Calculated properties

[SevenNet-0 (machine-learned potential)] tetragonal Y6Sc2CN (P4/mmm, no. 123): mean atomic volume = 24.4 Å³ per atom
[SevenNet-0 (machine-learned potential)] tetragonal Ti4Ru (I4/m, no. 87): mean atomic volume = 16.1 Å³ per atom
[SevenNet-l3i5 (machine-learned potential)] tetragonal BaNiSnGe2 (I4mm, no. 107): mean atomic volume = 22.7 Å³ per atom
[PBEsol] tetragonal Ti3Ru (P4/mmm, no. 123): mean atomic volume = 15.3 Å³ per atom
[r²SCAN+rVV10] monoclinic InAl3STe5 (Cm, no. 8), under 4.5 GPa: mean atomic volume = 26.5 Å³ per atom
[r2SCAN] β-stannous sulfide (Cmcm, no. 63), +2% isotropic strain within the (010) plane: mean atomic volume = 25.5 Å³ per atom [observed: unstrained SnS (Pnma): volume = 24.54 Å³/atom (diffraction)]
[r²SCAN+D3(BJ)] orthorhombic tin(II) oxide (Cmce, no. 64), under 2 GPa: mean atomic volume = 16.7 Å³ per atom [observed: SnO (P4/nmm) at ambient pressure: volume = 18.13 Å³/atom (296 K, diffraction)]
[PBEsol] orthorhombic Ca2LaCuSe4 (Cmmm, no. 65): mean atomic volume = 24.3 Å³ per atom